Simulation summary

Mg2VN3(100) surface (Cmc2_1, orthorhombic)
functional: DFT (r2SCAN)
ionisation energy: 4.36 eV

Sc3PtCu2 (P-3m1, trigonal)
functional: r²SCAN, from the Fermi surface
average Drude plasma frequency: 4.19 eV

MgSbO2Cl (P21/m)
functional: r²SCAN+rVV10
magnetic moment per atom: 0.00 μB/atom

Zn2SiTe4 (I-42m, tetragonal)
functional: r²SCAN+rVV10
theoretical minimum direct band gap: 1.86 eV

BaGd2NiO5 (Immm), (013) surface
functional: r²SCAN+U+rVV10
γ_surf: 1.23 J/m²

zinc telluride (P6_422, hexagonal), bismuth on the tellurium site
functional: r²SCAN+rVV10, against HSE06's band edges
acceptor charge transition level referenced to the VBM: 0.09 eV
deepest defect level measured from the nearest band edge: 0.09 eV

Rh5Pt2(001) surface (I4/mmm, tetragonal)
functional: DFT (r2SCAN)
WF: 5.58 eV

ScMn2B2 (I4/mmm, tetragonal)
functional: DFT (r2SCAN)
atomic volume: 11.0 Å³ per atom

CePdCuSi2 (I-4m2, tetragonal)
functional: DFT (r2SCAN)
calculated density: 7.11 g/cc
decomposition energy (negative if stable): 1 meV/atom
atomisation energy per atom: 5.04 eV per atom
total DOS at the Fermi energy: 0.61 per eV per atom

ZnAl2Se2S2 (C2, monoclinic)
functional: DFT (r2SCAN)
shear modulus of elasticity: 29 GPa
elastic modulus: 73 GPa

Pt5Ge2(010) surface (C2/c, monoclinic), slab: large
functional: RPBE
ΔE_H (RPBE): -0.34 eV
ΔE_S (RPBE): -0.977 eV
DFT-RPBE ΔΔE_ads(H − S): 0.64 eV

K3Au5In (Imma, orthorhombic)
functional: DFT (r2SCAN)
calculated density: 8.65 g/cc
decomposition energy (negative if stable): -3 meV/atom
atomisation energy per atom: 2.83 eV per atom
total DOS at the Fermi energy: 0.28 per eV per atom

stannite copper zinc germanium sulfide (I-42m, tetragonal)
functional: DD-r²SCANH with spin-orbit coupling
bandgap difference (lowest direct − fundamental, DD-r2SCANH): 0.00 eV

DyCd8 (I4/mmm, tetragonal)
functional: DFT (r2SCAN)
remark: 4f moments left out
magnetic moment per atom: 0.00 μB/atom

CaZr2Ir2(114) surface (I4/mmm, tetragonal)
functional: DFT (r2SCAN)
γ_surf: 1.21 J/m²

chromium aluminum carbide MAX phase(20-23) surface, ISPIN = 1
functional: DFT (LDA)
γ_surf: 2.75 J/m²

Pr2Pt5Cu5 (Pmmm, orthorhombic)
functional: DFT (r2SCAN)
remark: 4f levels left out
theoretical band gap: 0.00 eV

CeIrZn2(130) surface (Cmcm, orthorhombic)
functional: DFT (r2SCAN)
WF: 3.48 eV

Li3Ti2V3O10 (P-1)
functional: r²SCAN+U
shear modulus of elasticity: 67 GPa
elastic modulus: 163 GPa

Sc10In3Te3 (P-62m)
functional: r²SCAN+rVV10
site magnetic moment (max.): 0.24 μ_B
spontaneous magnetization: 0.00 T
spin polarization ratio at the Fermi energy (absolute value): 0.00 %
FM stabilisation energy against the most favourable competing order: -5 meV per magnetic atom

CoP3 (Im-3)
functional: r²SCANh
theoretical minimum direct band gap: 0.51 eV
calculated density: 4.48 g/cc
decomposition energy (negative if stable): -137 meV/atom
measured: density = 4.41 g/cm³ (skutterudite, 298 K, X-ray density)

Ag2InGaTe4 (I-4, tetragonal)
functional: hybrid DFT (HSE06)
theoretical minimum direct band gap: 1.13 eV
measured: AgGa0.5In0.5Te2 (alloy, I-42d): band gap = 1.16 eV (film, 295 K, optical absorption edge)

K6Ti2O7(10-2) surface (P2_1/c, monoclinic)
functional: DFT (r2SCAN)
γ_surf: 0.35 J/m²

columbite manganese niobate
functional: hybrid DFT (HSE06)
theoretical band gap: 3.43 eV